Calculations on indium fluoride [R-3c] with LDA yield a calculated bandgap energy of 4.3 eV. Experiment gives it a band gap of 8.2 eV.

With SOGGA, we obtain for Al3Ni2CoZr2Hf [Amm2] a V/N of 15 A^3/atom.

Calculations on PdCoB2 [Pmc2_1] with GGA-PBEsol yield a ΘD (elastic) of 520.5 K.

With MVS, we obtain for Zn12MoCr2 [I4/m] a calculated bandgap energy of 0.0 eV.

With MACE-MPA-0 (machine-learned potential), we obtain for InBPSb [P3m1] (-1.2% uniaxial strain along [1-100]) a strain-induced change in total energy of 0.789 meV per atom and a σ (uniaxial, tension positive) of -0.950 GPa.

Calculations on SnSSe [Pmn2_1] with rev-vdW-DF2 yield a V/N of 25 A^3/atom.

Calculations on bismuth oxyselenide [I4/mmm] with HSE yield a calculated minimum direct band gap of 2.186 eV and a hole effective mass (harmonic mean over directions) of 0.457 m0. Experimentally, it has a hole mass of 2.41 m_e (single crystal, longitudinal, ARPES).

Calculations on NiCo3 [I4/mmm] (+2% [110] uniaxial strain) with PBEsol+DMFT yield a highest long-lived on-site d-electron moment in the paramagnetic (PM) phase of 0.985 Bohr magnetons, a maximum equal-time d-shell moment of 1.671 Bohr magnetons and a mass enhancement m*/m of 2.632.

With r²SCAN, we obtain for MoHf4 [R-3m] a V/N of 21 A^3/atom.

With r²SCAN, we obtain for AlAg8 [I4/mmm] (in the Ag8Pb lattice) (remark: doubtful) an electronic density of states near the Fermi level (within about 0.2 eV) of 0.317 states/eV per atom.

Calculations on copper germanium telluride [Imm2] (-0.5% [001] uniaxial strain) with r²SCAN yield a V/N of 27 A^3/atom.

Calculations on MnFe3Al4 [P4/mmm] with LDA yield a μ_orb of the most magnetic element of 0.049 Bohr magnetons, a νH of 0.255, a longitudinal wave velocity of the polycrystalline aggregate of 7.575 km/s, a transverse acoustic velocity vT in polycrystalline form of 4.344 km/s and a ΘD (elastic) of 638.7 K.

With GGA-PBEsol, we obtain for ZnCoHfSc [P4mm] (AFM, alternating (110) planes) (remark: doubtful) a largest atomic spin magnetic moment of 0.000 Bohr magnetons.

With r²SCAN, we obtain for CuRu9Fe2 [P4/mmm] (+0.75% equibiaxial strain in (001)) (remark: doubtful) a calculated bandgap energy of 0.0 eV.

With revTPSS, we obtain for Mo2Co [I4/mcm] an electronic density of states near the Fermi level (within about 0.2 eV) of 1.069 states/eV per atom.

With HSE, we obtain for tin monosulfide [P2_1/m] (-1.5% equibiaxial strain in (010)) a calculated minimum direct band gap of 1.193 eV, a strain-induced change in total energy of 1.474 meV per atom and an average in-plane stress (σxx + σyy)/2 (tensile > 0) of -0.698 GPa. In the lab, unstrained SnS (orthorhombic puckered-layer (Pmcn), Pnma) shows a smallest direct gap of 1.28 eV (300 K, polarized reflection/transmission).

Calculations on Bi2Se2S [R3m] with LDA yield an E_f of -0.4 eV per atom.

Calculations on Cd2Pb4Te5Se [C2/m] (-3% equibiaxial strain in (001)) with GGA-PBEsol yield a calculated bandgap energy of 0.0 eV.

Calculations on SnPtBa [P2_13] with r²SCAN yield a V/N of 30 A^3/atom.

With PET-OMAD-S (machine-learned potential), we obtain for ZnAuY [Pnma] an E_f of -0.7 eV per atom.

With r²SCAN, we obtain for Hg3Cd2S5 [R3m] a calculated bandgap energy of 0.3 eV.

Calculations on ε-iron monosilicide [P2_13] with HSE yield a calculated minimum direct band gap of 1.516 eV. Experiment gives FeSi (P213) a smallest direct gap of 0.08 eV (single crystal, 4.2 K, infrared reflectivity and THz spectroscopy).

With r²SCAN, we obtain for Ga2CaGeO6 [R-3] an effective mass of electrons of 0.36 m0.

With HSE, we obtain for Mg2Ge2P3As [C2] a mean distance between the germanium site and the 4 closest atoms of 2.357 Å.

With WC, we obtain for Al2Co3Fe [P4/mmm] (+1% [001] uniaxial strain, lateral dimensions fixed) a net spin moment of 0.9 Bohr magnetons per atom.

Calculations on BaGe3O4 [P-62c] (+0.8% equibiaxial strain in (10-10)) with PET-OMat-S (machine-learned potential) yield a V/N of 18 A^3/atom.

Calculations on Bi2RuLiO6 [R3] with SevenNet-l3i5 (machine-learned potential) (remark: not the ground state) yield a bulk modulus B of 49 GPa.

Calculations on potassium hexabromoosmate [Fm-3m] (+1% [111] uniaxial strain) with GGA-PBEsol yield a V/N of 30 A^3/atom. Measurements on unstrained K2OsBr6 (Fm-3m) find a volume of 30.35 Å³/atom (diffraction).

With PET-OMAD-S (machine-learned potential), we obtain for Nb2SiC [P6_3/mmc] (-1% equibiaxial strain in (0001)) a V/N of 14 A^3/atom.

Calculations on NaBaSeF [P4/nmm] with HSE yield a calculated bandgap energy of 3.9 eV.

Calculations on L12 Pt3Mn [Pm-3m] with GGA-PBEsol yield an electronic density of states near the Fermi level (within about 0.2 eV) of 0.797 states/eV per atom, a ⟨vF⟩ of 3.965 10⁵ m/s, a spin polarization near the Fermi level of 28.46 %, a modulus of rigidity (Hill average) of 104.6 GPa, a Young's modulus (Voigt–Reuss–Hill average) of 275.4 GPa and a C11 of 351.2 GPa.

Calculations on krypton [Fm-3m] with PET-MAD-S 1.6+D3(BJ) (machine-learned potential) yield a V/N of 47 A^3/atom.